First-principles data

InAlAsP (Pmm2), -1% biaxial strain parallel to (001)
functional: LAK
theoretical direct gap Eg,dir: 2.077 eV

K₂AgVS₄ (Fddd)
functional: revPBE
volume per atom: 29.3 Å3/atom
experiment: volume 26.18 Å³/atom (diffraction)

Bi₂Se₃, two-dimensional crystal
functional: PBE+D3(BJ)
E_vac − E_VBM: 6.09 eV

Ga₂Al₅P₂As₅ (R3m)
functional: PBE
volume per atom: 22.8 Å3/atom